DFT results

WMoSe4 [P-6m2] / optB88-vdW / theoretical max. energy gap near E_F: 0.952 eV / theoretical energy gap between occupied and unoccupied states: 0.952 eV [lab value: Mo0.5W0.5Se2 (monolayer, P63/mmc): optical gap 1.57 eV (monolayer, 300 K, photoluminescence)]
Mg2InSbN4 [Pmn2_1], Au on the Mg site, 1/8 substitution / sX-LDA (remark: doubtful) / theoretical max. energy gap near E_F: 0.852 eV
α-MnMoO4, Al on the Mn site (site 2 of 2), 25% Al-doped / r2SCAN+rVV10 (remark: not the ground state) / theoretical max. energy gap near E_F: 0.879 eV / theoretical energy gap between occupied and unoccupied states: 0.141 eV
K2TeSe3 [P2_1/c], Sb on the Se site (site 3 of 3), 1/12 substitution / TASK / theoretical max. energy gap near E_F: 1.658 eV / theoretical energy gap between occupied and unoccupied states: 0.000 eV
Ga2O3 [P6_3/mmc], Al on the Ga site (6-fold site), 1/16 substitution / r2SCAN meta-GGA / theoretical max. energy gap near E_F: 2.858 eV / theoretical energy gap between occupied and unoccupied states: 2.858 eV [lab value: undoped Ga2O3 (C2/m): band gap 4.8 eV]
Pb4Cd3SeTe6 [P-1], Ga on the Cd site (site 2 of 2), 1/6 substitution / HSE06 hybrid DFT / theoretical max. energy gap near E_F: 0.283 eV / theoretical energy gap between occupied and unoccupied states: 0.000 eV
MgZnO2 [Cmmm] / AM05 / theoretical max. energy gap near E_F: 1.847 eV / theoretical energy gap between occupied and unoccupied states: 1.847 eV [lab value: Mg0.5Zn0.5O (alloy): band gap 4.5 eV (film, metastable solid solution)]
BaWN3 [P1] / vdW-DF3-opt1 / theoretical max. energy gap near E_F: 0.914 eV / theoretical energy gap between occupied and unoccupied states: 0.914 eV
SrAl4O7 [C2/c], Mn substituting for Al (site 1 of 2), 1 in 8 / r2SCAN+rVV10 / theoretical max. energy gap near E_F: 1.513 eV / theoretical energy gap between occupied and unoccupied states: 1.513 eV [lab value: SrAl4O7 (C2/c): optical gap 5.11 eV (powder, doped with 15% Dy3+, combustion synthesis, UV absorption)]
BeCu2SiS4 [I-42m] / CAM-B3LYP / theoretical max. energy gap near E_F: 5.747 eV / theoretical energy gap between occupied and unoccupied states: 5.747 eV
W3MoS2Se6 [Cm], neutral S-on-W antisite (next to 6 Se), 24-atom cell / rVV10 / theoretical max. energy gap near E_F: 0.235 eV / theoretical energy gap between occupied and unoccupied states: 0.000 eV
Cd2Zn3S3Se2 [Imm2], neutral Se monovacancy (next to 4 Zn), 30 atoms per supercell / HISS / theoretical max. energy gap near E_F: 2.513 eV / theoretical energy gap between occupied and unoccupied states: 2.513 eV
wurtz-kesterite Li2CoSnS4, Ni on the Li site (site 2 of 2), 1/8 substitution / HSE06 hybrid DFT / theoretical max. energy gap near E_F: 1.806 eV / theoretical energy gap between occupied and unoccupied states: 1.806 eV / M_tot per cell: 13 Bohr magnetons / highest spin magnetic moment among all atomic sites: 2.588 Bohr magnetons [lab value: undoped Li2CoSnS4 (monoclinic, Pc): band gap 2.42 eV]
Mg2HgZn2Se5 [Cm] / M06-2X / theoretical max. energy gap near E_F: 4.085 eV / theoretical energy gap between occupied and unoccupied states: 4.085 eV
InAl7P8 [Cm], As on the P site (site 4 of 8), 1/24 substitution / PBE0 / theoretical max. energy gap near E_F: 2.431 eV / theoretical energy gap between occupied and unoccupied states: 2.431 eV
Ga4Al6P5Sb5 [Cm], As on the P site (site 4 of 5), 20% As-doped / HSE06 hybrid DFT / theoretical max. energy gap near E_F: 0.627 eV / theoretical energy gap between occupied and unoccupied states: 0.627 eV
Cs2ZnS2 [Ibam], neutral O interstitial, 30-atom cell / HSE06 hybrid DFT / theoretical max. energy gap near E_F: 3.570 eV / theoretical energy gap between occupied and unoccupied states: 3.570 eV
PtNi3O6 [R3], Co on the Ni site (site 3 of 3), 1/12 substitution / HISS / theoretical max. energy gap near E_F: 2.477 eV / theoretical energy gap between occupied and unoccupied states: 2.477 eV / M_tot per cell: 1 Bohr magnetons / highest spin magnetic moment among all atomic sites: 2.644 Bohr magnetons
InGaSeTe, sheet / HISS / theoretical max. energy gap near E_F: 1.603 eV / theoretical energy gap between occupied and unoccupied states: 1.603 eV
Rb2Ag4S3 [C2/m], Se on the S site (site 2 of 3), 1/12 substitution / HSE06 hybrid DFT / theoretical max. energy gap near E_F: 0.999 eV / theoretical energy gap between occupied and unoccupied states: 0.999 eV
KNaEuNbO5 [P4/nmm], Sn on the Nb site, 1/4 substitution / HSE06 hybrid DFT (remark: doubtful) / theoretical max. energy gap near E_F: 3.195 eV
In5Al3Sb8 [Amm2], Te on the Sb site (site 4 of 6), 1/16 substitution / HSE06 hybrid DFT / theoretical max. energy gap near E_F: 0.729 eV / theoretical energy gap between occupied and unoccupied states: 0.000 eV
rock-salt GaN, Al on the Ga site, 6.25% Al-doped / HISS / theoretical max. energy gap near E_F: 2.784 eV / theoretical energy gap between occupied and unoccupied states: 2.784 eV [lab value: undoped GaN (wurtzite, P63mc): band gap 3.39 eV (298 K)]
Mg2SeTe [R3m] / HISS+SOC / theoretical max. energy gap near E_F: 2.683 eV / theoretical energy gap between occupied and unoccupied states: 2.683 eV